Compound; Symmetry; System; expt.; Theory; Remark; Result
ilmenite magnesium metatitanate; -; under uniaxial strain of -3% in the [0001] direction; unstrained MgTiO3 (R-3): volume 10.26 Å³/atom (diffraction); r²SCAN; -; volume per atom 10.0 Å³ per atom
AlGaS3; Cc; -; -; r2SCAN+D3(BJ)-ATM; -; "orientationally averaged electronic relative permittivity ε_r,∞ 4.978; zero-frequency electronic refractive index (directional average) 2.231"
CaCuIn2; Cmcm; -; volume 22.09 Å³/atom (diffraction); HSE06; -; volume per atom 22.6 Å³ per atom
V3Rh5; Amm2; -; -; HSE06; -; calculated E_gap 0.00 eV
Mg2In2O5; R3m; -; -; MACE-MPA-0 (machine-learned potential); -; volume per atom 13.4 Å³ per atom
Mg4Te7O; R3; -; -; GGA-PBEsol; -; volume per atom 26.1 Å³ per atom
ZrMo2O8; Pmn21; +0.8% biaxial strain in the (001) plane; unstrained ZrMo2O8 (Pmn21): volume 17.87 Å³/atom (diffraction); r²SCAN; -; volume per atom 18.3 Å³ per atom
marcasite-type iron diselenide; -; 2 GPa; FeSe2 (marcasite type (ferroselite), Pnnm): bulk modulus 114.1 GPa (single crystal, 298 K, third-order Birch-Murnaghan fit, pressure derivative fixed at 4.6, X-ray diffraction under pressure); GGA-PBEsol; -; bulk modulus B 149 GPa
CaCu2Sn2; C2/m; -; -; GGA-PBEsol; -; density of states N(E) averaged over approximately E_F ± 0.2 eV 0.365 states/eV per atom
Ba2ZnTe2F2; P-4m2; +2.25% shear strain between [001] and [100]; -; r²SCAN; -; static k value 12.1
Cs2CuAgPo2; P-4m2; -; -; r2SCAN+D3(BJ)-ATM; -; volume per atom 35.8 Å³ per atom
cuprous nitride; Pm-3m; -; Cu3N (cubic anti-ReO3, Pm-3m): highest zone-centre phonon 629.1 cm⁻¹ (film, FTIR reflectivity and transmissivity); rev-vdW-DF2; without LO-TO splitting; top zone-centre optical mode 626 1/cm